{"compound": "matlockite-type BaFCl", "space_group": "P4/nmm", "method": "PET-OMat-S (machine-learned potential)", "lowest optical phonon at the zone centre (negative if imaginary) [cm⁻¹]": 76.98}
{"compound": "NiVNb2O8", "space_group": "Cm", "method": "PBE+U", "energy of formation [eV per atom]": -2.58}
{"compound": "PtBi", "space_group": "Pm-3m", "method": "SCAN", "energy of formation [eV per atom]": 0.08}
{"compound": "NbSiC2", "space_group": "R3m", "method": "PET-MAD-S 1.6 (machine-learned potential)", "remark": "without LO-TO splitting", "top optical phonon [cm⁻¹]": 770}
{"compound": "Ca3Zr2S4Te3", "space_group": "I4mm", "method": "MACE-MPA-0 (machine-learned potential)", "energy of formation [eV per atom]": -1.30}
{"compound": "Sb4Se3Te3", "space_group": "Pmn21", "system": "+1% biaxial strain in the (010) plane", "method": "PBE+D3", "hole mass (harmonic mean over directions) [m_e]": 0.712}
{"compound": "CrGaS2Cl2", "system": "free-standing 2D crystal", "method": "RPBE", "net moment [μB per atom]": 0.50}
{"compound": "Cu2InScO4", "space_group": "P-3m1", "method": "GGA-PBEsol", "lowest optical phonon at the zone centre (negative if imaginary) [cm⁻¹]": 43.40}
{"compound": "LiGaSe2", "space_group": "R3m", "method": "PET-OMAD-S (machine-learned potential)", "energy of formation [eV per atom]": -0.78}
{"compound": "HfTi5N6", "space_group": "P-6m2", "method": "PET-MAD-S 1.6 (machine-learned potential)", "volume [Å³ per atom]": 9.8}
{"compound": "D022 VAl3", "space_group": "I4/mmm", "system": "+2.4% biaxial strain in the (001) plane", "method": "GGA-PBEsol", "density of states within about 0.2 eV of the Fermi level [states/eV per atom]": 0.267, "mean Fermi velocity [10⁵ m/s]": 1.905, "energy relative to the unstrained cell [meV/atom]": 15.30, "mean in-plane stress, positive in tension [GPa]": 6.783}
{"compound": "CoFePtNi9", "space_group": "P4mm", "method": "GGA-PBE", "density of states within about 0.4 eV of the Fermi level [states/eV per atom]": 1.271, "spin polarisation near the Fermi level [%]": -61.27, "largest spin moment on one atom [μB]": 2.869}
{"compound": "NiFe2MoO6", "space_group": "R3", "method": "PBE+U", "energy of formation [eV per atom]": -1.64}
{"compound": "WVN2", "space_group": "Pmma", "method": "r²SCAN", "density [g/cm³]": 11.59, "mean distance to the nearest neighbour [Å]": 2.117, "lattice constant a [Å]": 5.549, "lattice constant b [Å]": 2.805, "lattice constant c [Å]": 4.839, "mean distance from the V site to its 6 nearest neighbours [Å]": 2.114}
{"compound": "PbBiO2Cl", "space_group": "Cmcm", "method": "LDA", "computed band gap [eV]": 1.92, "experiment": "optical gap = 2.45 eV (at an unstated temperature, by diffuse reflectance, on a powder)"}
{"compound": "GeSi3O8", "space_group": "C2", "system": "-2.4% uniaxial strain along [100]", "method": "LDA", "mean electron mass [electron masses]": 0.58}
{"compound": "Ge2SiC", "space_group": "P-6m2", "method": "r2SCAN+D3(BJ)", "lowest optical phonon at the zone centre (negative if imaginary) [cm⁻¹]": -191.3}
{"compound": "Ir3VO6", "space_group": "R3", "method": "r²SCAN", "remark": "doubtful: it includes the strain energy of another functional's geometry", "energy of formation [eV per atom]": -1.01}
{"compound": "Ir2TlGe2", "space_group": "P-3m1", "method": "GGA-PBEsol", "lowest optical phonon at the zone centre (negative if imaginary) [cm⁻¹]": 18.33}
{"compound": "Ti2NBr", "space_group": "P-6m2", "system": "+1% biaxial strain in the (0001) plane", "method": "GGA-PBE", "density of states within about 0.2 eV of the Fermi level [states/eV per atom]": 0.677, "mean Fermi velocity [10⁵ m/s]": 2.833, "energy relative to the unstrained cell [meV/atom]": 2.772, "mean in-plane stress, positive in tension [GPa]": 3.150}
{"compound": "Li2CuCl3", "space_group": "P-3m1", "system": "at 3 GPa", "method": "GGA-PBEsol", "lattice constant a [Å]": 3.516, "lattice constant c [Å]": 8.461, "density [g/cm³]": 3.369, "mean distance to the nearest neighbour [Å]": 2.468, "shortest distance from Cu to its first shell of neighbours [Å]": 2.465, "longest distance from Cu to its first shell of neighbours [Å]": 2.465}
{"compound": "pyrochlore Y2Ge2O7", "space_group": "Fd-3m", "system": "+2.4% uniaxial strain along [111]", "method": "GGA-PBE", "computed band gap [eV]": 2.85}
{"compound": "Mn2Sb2Te5", "space_group": "P-3m1", "system": "no spin", "method": "LDA", "density of states within about 0.2 eV of the Fermi level [states/eV per atom]": 1.008}
{"compound": "PbCd5Se5Te", "space_group": "Cm", "method": "GGA-PBEsol", "volume [Å³ per atom]": 30.1}
{"compound": "cubic perovskite BaZrO3", "system": "-0.75% biaxial strain in the (001) plane", "method": "GW (G0W0@PBEsol)", "computed band gap [eV]": 4.82, "experiment": "unstrained BaZrO3 (Pm-3m): band gap = 4.97 eV (powder, 295 K, diffuse reflectance)"}
{"compound": "Fe3NiAsP", "space_group": "Pmc21", "method": "GGA-PBE", "net moment [μB per atom]": 0.64}
{"compound": "FeSe", "space_group": "P63/mmc", "system": "at 3 GPa", "method": "WC", "remark": "doubtful", "volume [Å³ per atom]": 15.5, "experiment": "FeSe (P4/nmm) at ambient pressure: volume = 19.68 Å³/atom (293 K, diffraction)"}
{"compound": "CoNi3B2", "space_group": "Fmm2", "system": "+0.75% biaxial strain in the (001) plane", "method": "SevenNet-l3i5 (machine-learned potential)", "energy relative to the unstrained cell [meV/atom]": 1.324, "mean in-plane stress, positive in tension [GPa]": 3.199}
{"compound": "SrZrRu6Si4", "space_group": "P6/mmm", "method": "SevenNet-0 (machine-learned potential)", "volume [Å³ per atom]": 16.2}
{"compound": "η2-AlCu", "system": "+2.4% uniaxial strain along [001]", "method": "LDA", "longest distance from Cu to its first shell of neighbours [Å]": 2.781, "mean transverse strain [%]": -0.562}
{"compound": "Ag2Cl", "space_group": "P-3m1", "method": "PET-OMAD-S (machine-learned potential)", "volume [Å³ per atom]": 18.4}
{"compound": "SnSSe", "space_group": "P-3m1", "system": "+0.5% biaxial strain in the (0001) plane", "method": "PBE+D3(BJ)", "strain normal to the (0001) plane [%]": -0.520}